NbVSe5 [Pnma]; PBEsol; theoretical density 4.043 g/cm³; avg. NN distance r_NN 2.314 Å; a 14.60 Å; lattice parameter b 7.133 Å; c 8.500 Å; mean radius of the first coordination shell around the selenium site 2.377 Å
SnGeO2 [P4mm, tetragonal], -4.5% biaxial strain in the (001) plane, other dimensions held; LDA; lowest Γ-point phonon frequency excluding acoustic modes (imaginary reported as negative) 137.1 cm^-1
ScMoSnN [P-3m1]; r2SCAN; formation energy from the elements -0.73 eV per atom
marcasite-type iron diselenide; PBEsol (remark: without LO-TO splitting); maximum zone-center phonon frequency (no LO-TO splitting) 327 cm^-1
CsMg4SbBi2 [P4/mmm, tetragonal]; r2SCAN+D3(BJ)-ATM (remark: doubtful); relative permittivity ε_r (electronic contribution, averaged over directions) 8.502; n_∞ (orientational average) 2.916
rhombohedral perovskite potassium niobate; r2SCANh; computed lowest direct bandgap 4.460 eV
Fe6Al3VSi2 [Cmmm, orthorhombic], +1.6% uniaxial strain along [001], other dimensions held; PET-OMat-S (machine-learned potential); lowest Γ-point phonon frequency excluding acoustic modes (imaginary reported as negative) 181.4 cm^-1
In2GaAuO6 [P-1, triclinic]; r2SCAN0+SOC; cell volume per atom 11.3 Å³/atom
Nb3VS10 [Pm, monoclinic]; r2SCAN+D3(BJ); lowest Γ-point phonon frequency excluding acoustic modes (imaginary reported as negative) -26.14 cm^-1
AgMnO2 [C2/m, monoclinic], -2% biaxial strain in the (100) plane; HISS (remark: not the ground state); computed bandgap energy 2.83 eV [lab value: unstrained AgMnO2 (C2/m): band gap 1.43 eV (powder, indirect optical transition)]
BeZnSeTe [Pmm2, orthorhombic], +0.5% uniaxial strain along [001]; HSE06; computed lowest direct bandgap 2.326 eV
LiBeN [P21/c, monoclinic]; PBEsol; cell volume per atom 8.4 Å³/atom [lab value: volume 8.58 Å³/atom (diffraction)]